First-principles data

rubidium bismuth chloride (Rb3BiCl6) [Fm-3m, no. 225] (fixed Cs3BiCl6 cell) was studied in rSCAN, where its calculated direct band gap equals 4.405 eV.
ordered Hf0.25Zr0.75O2 [P-4m2, no. 115] (+1.6% (110) biaxial strain) was studied in PBE, where its calculated direct band gap equals 4.192 eV.
Within HSE06, an isolated sheet of calcium chloride (biaxial in-plane strain ε = +2.4%) is found to have a calculated direct band gap of 7.306 eV.
S2SeTeZn4 [Pmm2, no. 25] was studied in PBEsol, where its calculated direct band gap equals 1.111 eV.
ordered Ge0.375Si0.625 [Amm2, no. 38] was studied in PBE0, where its calculated direct band gap equals 1.783 eV.
Measurements on AlN (P63mc) find a band gap of 6.2 eV (wurtzite, 300 K, direct). Within rev-vdW-DF2, wurtzite aluminum nitride [P63mc, no. 186] is found to have a calculated direct band gap of 4.364 eV.
ordered Na0.25Li1.75O [P-43m, no. 215] (under +4.5% shear between [110] and [001]) was studied in HSE06@PBE, where its calculated direct band gap equals 6.009 eV.
Within PBE0, ordered Mg0.75Zn0.25O [P3m1, no. 156] (-3% (11-20) biaxial strain) is found to have a calculated direct band gap of 4.680 eV.
Experimentally, AgAsHgS3 (Cc) has a band gap of 1.9 eV (powder). Within PW91, laffittite (AgAsHgS3) is found to have a calculated direct band gap of 1.258 eV.
As measured, GaAlO3 (alloy, R-3c) has a band gap of 6.45 eV (film, XPS energy-loss onset). GaAlO3 [R32] was studied in HSE06@PBE, where its calculated direct band gap equals 5.973 eV.
aluminum indium gallium sulfide (Al2InGaS6) [R3, no. 146] was studied in HSE06@PBE, where its calculated direct band gap equals 2.960 eV.
ordered In0.5Ga0.5Te [P63mc, no. 186] was studied in vdW-DF-cx (remark: doubtful: the gap is so narrow that the bands may be crossed or inverted), where its calculated direct band gap equals 0.182 eV.
Within HSE06@PBE, In3AlN4 [Cm] is found to have a calculated direct band gap of 1.347 eV.
H4Mg3Se5 [P-3m1, no. 164] (at 6 GPa) was studied in HSE06, where its calculated direct band gap equals 3.173 eV.
Within PBE, cadmium zinc sulfide (CdZn2S3) [I-4m2, no. 119] (+2% (001) biaxial strain) is found to have a calculated direct band gap of 1.515 eV.
HfZrO4 [Pmmn] (+2% uniaxial strain along [010]) was studied in HSE06@PBE, where its calculated direct band gap equals 6.128 eV.
InGa3Se2S2 [P3m1] was studied in optB86b-vdW, where its calculated direct band gap equals 0.911 eV.
lead hafnium zirconium oxide (Pb2HfZrO6) [I4/m, no. 87] was studied in revTPSS, where its calculated direct band gap equals 2.247 eV.
Al2AsSb [P-4m2] (+2% uniaxial strain along [110], other dimensions held) was studied in PBEsol, where its calculated direct band gap equals 0.580 eV.
HgSeTeZn [P3m1, no. 156] was studied in HSEsol, where its calculated direct band gap equals 0.547 eV.
Within PBEsol, CsCNS [Pnma] (+1% biaxial strain in the (001) plane) is found to have a calculated direct band gap of 4.179 eV.
AsGa4PSb2 [Pm, no. 6] was studied in HSE06+D3(BJ), where its calculated direct band gap equals 0.639 eV.
ordered In0.25Al0.75N [P3m1, no. 156] (at 15 GPa) was studied in GW (G₀W₀@PBE), where its calculated direct band gap equals 2.816 eV.
Cd4SSe2Te [P3m1, no. 156] (+2% (0001) biaxial strain, out-of-plane dimension fixed) was studied in HSE06, where its calculated direct band gap equals 0.674 eV.